Within r2SCANh, Al$_{5}$As$_{3}$Se$_{3}$ in Pmm2, no. 25 is found to have a volume per atom of 24.0 Å3/atom.
Within r2SCAN+rVV10, Sc$_{2}$SeS$_{2}$ in Fdd2, no. 43 (no spin) is found to have a volume per atom of 21.9 Å3/atom.
Within HSE06, Ti$_{2}$Al$_{5}$NaO$_{12}$ in Pba2, no. 32 is found to have a volume per atom of 10.2 Å3/atom. In the lab, Ti2Al5NaO12 (Pbam) shows a volume of 10.28 Å³/atom (diffraction).
Within HSE06, spinel Y2CdS4 in Fd-3m is found to have a volume per atom of 25.4 Å3/atom.
Within r2SCAN, Zn$_{5}$Se$_{4}$S in I$\bar{4}$, no. 82 is found to have a volume per atom of 22.1 Å3/atom.
Cu2TeS2 in C2/m was studied in r2SCAN+rVV10, where its volume per atom equals 18.0 Å3/atom.
Within r2SCAN, Zn$_{3}$Mo in I4/mmm, no. 139 is found to have a volume per atom of 14.3 Å3/atom.
Within r2SCAN, HfMg$_{2}$O$_{4}$ in C2/m, no. 12 is found to have a volume per atom of 12.8 Å3/atom.
Within r2SCAN+rVV10, Mo$_{13}$Ti$_{3}$ in C2/m, no. 12 is found to have a volume per atom of 15.5 Å3/atom.
Within r2SCAN, Sn$_{2}$CuAs$_{3}$ in Cc, no. 9 is found to have a volume per atom of 25.6 Å3/atom.
Within r2SCAN, La$_{5}$Se$_{7}$ in C2/m, no. 12 is found to have a volume per atom of 30.4 Å3/atom.
Within r2SCAN+rVV10, ZnLi$_{2}$SiTe$_{4}$ in I$\bar{4}$, no. 82 is found to have a volume per atom of 28.8 Å3/atom.
Within r2SCAN+rVV10, orthorhombic SnCdO$_{3}$ is found to have a volume per atom of 12.0 Å3/atom.
ZrLaSbO$_{6}$ in P312, no. 149 was studied in PBE0, where its volume per atom equals 14.4 Å3/atom.
Within r2SCAN, scheelite-type WSrO$_{4}$ is found to have a volume per atom of 14.7 Å3/atom.
Within r2SCAN, MgCu2-type Pt$_{2}$Y is found to have a volume per atom of 18.6 Å3/atom. Measurements on it find a volume of 18.12 Å³/atom (diffraction).
Within r2SCAN, MoZnN$_{2}$ in P6$_{3}$mc, no. 186 is found to have a volume per atom of 10.5 Å3/atom.
ZnAg$_{6}$Mg$_{3}$ in P4mm, no. 99 was studied in r2SCAN, where its volume per atom equals 17.3 Å3/atom.
BaNi2P2 in I4/mmm was studied in r2SCAN, where its volume per atom equals 18.4 Å3/atom.
Within r2SCAN, Cs3Bi4 in Immm is found to have a volume per atom of 51.7 Å3/atom.
Ga$_{2}$Mg$_{2}$Se$_{4}$S in P$\bar{3}$m1, no. 164 was studied in vdW-DF3-opt2, where its volume per atom equals 22.8 Å3/atom.
PdNaF$_{3}$ in Pnma, no. 62 was studied in HSE06, where its volume per atom equals 13.4 Å3/atom.
AlIrLa$_{4}$ in F$\bar{4}$3m, no. 216 was studied in r2SCAN, where its volume per atom equals 29.5 Å3/atom.
Y6CdSi2 in Immm was studied in r2SCAN, where its volume per atom equals 26.6 Å3/atom.
AlHoO$_{3}$ in Pnma, no. 62 was studied in r2SCAN+rVV10, where its volume per atom equals 10.0 Å3/atom. As measured, AlHoO3 (Pnma) has a volume of 10.16 Å³/atom (diffraction).
Within rev-vdW-DF2, Ca$_{4}$S$_{3}$ in Pm$\bar{3}$m, no. 221 is found to have a volume per atom of 25.6 Å3/atom.
Within r2SCAN+rVV10, Bi$_{2}$In$_{6}$Mn in Amm2, no. 38 is found to have a volume per atom of 26.3 Å3/atom.
AuNaP in Cmce, no. 64 was studied in r2SCAN+rVV10, where its volume per atom equals 21.3 Å3/atom.
Within r2SCAN+rVV10, SrGeSe$_{2}$ in Pmc2$_{1}$, no. 26 is found to have a volume per atom of 25.9 Å3/atom.
NbAgCs$_{2}$Te$_{4}$ in Fddd, no. 70 was studied in r2SCAN+rVV10, where its volume per atom equals 40.1 Å3/atom.
Within r2SCAN+U, V$_{3}$TaO$_{6}$ in R3, no. 146 is found to have a volume per atom of 10.8 Å3/atom.
Within r2SCAN, Ag2B2SeS3 in C2 is found to have a volume per atom of 16.8 Å3/atom.